DFT results

Nb3Sb (space group Pm-3n) by PET-OMat-S (machine-learned potential) => V/N 18.8 Å3/atom [measured: volume = 18.19 Å³/atom (diffraction)]
Cs3KRb2Cl3Br3 (space group Cmm2), +1.2% biaxial strain in the (010) plane by PET-OMat-S (machine-learned potential) => V/N 37.0 Å3/atom
O₃W (space group P2₁/c, no. 14) by PET-OMAD-S (machine-learned potential) => V/N 13.7 Å3/atom [measured: O3W (P4/nmm): volume = 13.83 Å³/atom (diffraction)]
Co2AgPd (space group P2/m), +1% uniaxial strain along [001], other dimensions held by PET-OMat-S (machine-learned potential) => strain energy per atom 1.026 meV/atom, axial stress under uniaxial loading (tensile positive) 2.341 GPa
MnNbO₄ (space group P2/c, no. 13) by HSE06 (remark: not the ground state) => calculated bandgap 1.64 eV
spinel CdGa₂O₄ (space group Fd3̄m, no. 227) by GGA-PBE => V/N 11.9 Å3/atom
HfO₆Sr₂Zr (space group Amm2, no. 38) by AM05 (remark: doubtful) => reciprocal of the direction-averaged inverse hole effective mass 1.299 m₀
Ge₂HfSi₂Ti (space group F222, no. 22) by rev-vdW-DF2 => calculated bandgap 0.00 eV